First-principles data

Calculations on VSTe (P3m1) with HSE06 yield a largest spin moment on one atom of 1.774 μB.
With PBEsol, we obtain for Sr2HfSnO6 (P4/mcc) a mean electron effective mass of 0.45 electron masses.
With PBEsol, we obtain for SnSi4CGe4 (R3m) a formation energy of 0.3 eV per atom.
With PBEsol, we obtain for a two-dimensional structure of MoTiSe3Te (remark: doubtful) a work function of 4.7 eV.
In the lab, Rh (Fm-3m) shows a shear modulus of 147 GPa (fcc, 298 K, annealed), a Young's modulus of 380 GPa (fcc, 298 K, annealed), a C11 of 413 GPa (single crystal) and a C12 of 193.5 GPa (single crystal, 300 K). Calculations on Rh with PBE yield a density of states within about 0.2 eV of the Fermi level of 1.381 states/eV per atom, a mean Fermi velocity of 5.861 10⁵ m/s, a shear modulus (Hill average) of 155.4 GPa, a Young's modulus (Hill average) of 388.4 GPa, an elastic constant C11 of 415.4 GPa and an elastic constant C12 of 180.1 GPa.
Calculations on Li3Al2Bi2 (C2/m) (on the lattice of Li3Al2Sb2) with PBEsol yield a density of states within about 0.2 eV of the Fermi level of 0.265 states/eV per atom.
With LDA, we obtain for a sheet of Hf3S4Se2 an electron affinity of 5.3 eV.
With PBEsol, we obtain for Pt2Pd2GeSi3 (Pm) (-3% uniaxial strain along [001]) a volume of 15 Å³ per atom.
Experiment gives AgTaO3 (R3c) a volume of 12.10 Å³/atom (diffraction). With RPBE, we obtain for the silver tantalum oxide AgTaO3 (R-3c) a volume of 13 Å³ per atom.
Calculations on the lanthanum scandium lutetium oxide La2ScLuO6 (Pm) (+0.5% uniaxial deformation along [001]) with CHGNet 0.3.0 (machine-learned potential) yield an energy relative to the unstrained cell of 0.111 meV/atom and a uniaxial stress, positive in tension of 0.495 GPa.
Calculations on the Fe-Re compound Fe2Re (P63/mmc) with PBE yield a density of 13.97 g/cm³, a mean distance to the nearest neighbour of 2.430 Å, a lattice constant a of 4.624 Å, a lattice constant c of 7.650 Å and a mean distance from the Re site to its 16 nearest neighbours of 2.751 Å.
In experiments on unstrained Ti3O5 (C2/m), the band gap is 0.14 eV. Calculations on the titanium oxide Ti3O5 (C2/m) ((100) in-plane biaxial strain of +1%) with LDA yield a calculated band gap of 0.0 eV.
Calculations on the cesium rubidium bismuth hydride Cs2RbBiH6 (Fm-3m) with PET-MAD-S 1.6 (machine-learned potential) yield a longitudinal speed of sound in a polycrystal of 2.649 km/s, a transverse speed of sound in a polycrystal of 1.533 km/s and an elastic Debye temperature of 177.7 K.
With r2SCAN, we obtain for SnSi6C7 (R3m) (at 4 GPa) a mean electron effective mass of 0.44 electron masses.
In the lab, RuAl (Pm-3m) at ambient pressure shows a band gap of 0 eV (metallic, no gap). With LDA, we obtain for B2 RuAl (Pm-3m) (at 2 GPa) a calculated band gap of 0.0 eV.
Calculations on the zirconium tin sulfide ZrSnS4 (P2/m) (at 4 GPa) with PBE+D3(BJ) yield a lattice constant a of 5.429 Å, a lattice constant b of 3.587 Å, a lattice constant c of 6.292 Å, a density of 4.586 g/cm³, a mean distance to the nearest neighbour of 2.534 Å and a mean distance from the Zr site to its 6 nearest neighbours of 2.549 Å.
With PBE, we obtain for the Mn-Fe-Co compound Mn2FeCo (P4mm) ((110) in-plane biaxial strain of -0.75%) a lattice constant a of 2.811 Å, a lattice constant c of 5.736 Å, a density of 8.234 g/cm³, a mean distance to the nearest neighbour of 2.423 Å, a shortest distance from Mn to its first shell of neighbours of 2.427 Å and a longest distance from Mn to its first shell of neighbours of 2.489 Å.
With PBE, we obtain for PbSnSTe (C2/m) (+1% uniaxial strain along [010]) a volume of 30 Å³ per atom.
Calculations on the Tm-Co-Bi compound Tm3Co3Bi4 (I-43d) with PBE yield a lattice constant a of 9.659 Å.
With r2SCAN+rVV10, we obtain for ordered SnS1.75Se0.25 (Pm) a calculated smallest direct gap of 1.141 eV.
Measurements on unstrained SiO2 (P42/mnm) find an optical gap of 8.75 eV (single crystal, 290 K, optical absorption threshold). Calculations on SiO2 (Pna21) (+1.6% uniaxial strain along [001], other dimensions held) with optB88-vdW yield a calculated smallest direct gap of 5.931 eV.
With optB88-vdW, we obtain for Ti3GeO8 (P3m1) ((11-20) in-plane biaxial strain of +2%) (remark: doubtful) a hole mass (harmonic mean over directions) of 1.454 m_e.
With rVV10, we obtain for Mo3ReS6Se2 (Cm) (shear strain of +1.5% between the [100] and [010] directions) a density of states within about 0.4 eV of the Fermi level of 0.289 states/eV per atom, an energy relative to the unstrained cell of 0.232 meV/atom and a shear stress of 0.255 GPa.
In experiments on Zr0.5Ti0.5O2 (orthorhombic, Pbcn), the density is 5.15 g/cm³ (theoretical density from unit cell). With PBE, we obtain for ordered Zr0.5Ti0.5O2 (P-4m2) a lattice constant a of 3.514 Å, a lattice constant c of 5.281 Å, a density of 5.172 g/cm³, a mean distance to the nearest neighbour of 1.989 Å, a shortest distance from Ti to its first shell of neighbours of 1.960 Å and a longest distance from Ti to its first shell of neighbours of 1.960 Å.